DFT results

Formula & Space group & Case & experiment & Method & Remark & Result \\
\hline
HgZn3S4 & P-43m & - & - & LDA & - & refractive index difference n_e − n_o 0.000; lowest q = 0 optical phonon frequency ν_opt (minus sign if imaginary) 48.15 cm^-1 \\
AlCsSi & P6_3/mmc, hexagonal & - & - & PBEsol & - & elastic stiffness constant C44 12.61 GPa; polycrystalline Poisson's ratio ν (Hill average) 0.224; longitudinal wave velocity of the polycrystalline aggregate 4.328 km s⁻¹; v_t (polycrystal) 2.583 km s⁻¹; elastic-constant Debye temperature T_D 269.1 K \\
FeNaSe3 & R-3, rhombohedral & - & - & HSE06 & - & calculated band gap 0.00 eV \\
AlSiS & R-3m & +0.75% biaxial strain in the (0001) plane & - & MACE-MPA-0+D3(BJ) (machine-learned potential) & - & mean atomic volume 20.4 Å^3/atom \\
rocksalt NZr & Fm-3m, cubic & -1.2% axial strain in the [001] direction & unstrained NZr (Fm-3m): volume = 11.99 Å³/atom (diffraction) & revTPSS & - & mean atomic volume 11.9 Å^3/atom \\
InGa2P3 & Cmc21 & +2.4% biaxial strain in the (100) plane & - & GFN1-xTB (tight binding) & - & mean atomic volume 24.2 Å^3/atom \\
AgAsCa2 & Fm-3m, cubic & - & - & r2SCAN+D3(BJ) & - & calculated band gap 0.00 eV \\
CuNaSe4SnZn & I-4, tetragonal & - & - & PBEsol & - & lowest q = 0 optical phonon frequency ν_opt (minus sign if imaginary) 42.96 cm^-1 \\
Li2SiZn & F-43m, cubic & - & - & r2SCAN & - & electron effective mass 0.43 mₑ \\
La6N4STe & C2/m, monoclinic & - & - & r2SCAN & - & lowest q = 0 optical phonon frequency ν_opt (minus sign if imaginary) 65.33 cm^-1 \\
BP & Fm-3m & - & BP (F-43m): volume = 11.68 Å³/atom (diffraction) & GFN1-xTB (tight binding) & - & mean atomic volume 10.6 Å^3/atom \\
AlCuW & Fmmm, orthorhombic & - & - & optPBE-vdW & - & density of states within about 0.2 eV of the Fermi energy 0.461 states/eV per atom \\
Al2Se5 & I4/m & +1% biaxial strain in the (001) plane, other dimensions held & - & r2SCAN & without LO-TO splitting & top zone-centre optical mode 415 cm^-1 \\
Cd3Zn3S4Se2 & P3m1 & - & - & PET-MAD-S 1.6 (machine-learned potential) & - & elastic stiffness constant C44 17.86 GPa; polycrystalline Poisson's ratio ν (Hill average) 0.345; longitudinal wave velocity of the polycrystalline aggregate 4.316 km s⁻¹; v_t (polycrystal) 2.100 km s⁻¹; elastic-constant Debye temperature T_D 245.3 K \\
GaHf2Zn & Amm2, orthorhombic & - & - & HSE06 & - & calculated band gap 0.00 eV \\
Ag5Ti & P4/mmm, tetragonal & - & - & r2SCAN & - & crystallographic density D_x 9.477 g/cm^3; mean nearest-neighbour (NN) spacing 2.885 Å; a 2.885 Å; c lattice constant 12.36 Å; average Ti-site bond length (12 nearest neighbors) 2.886 Å \\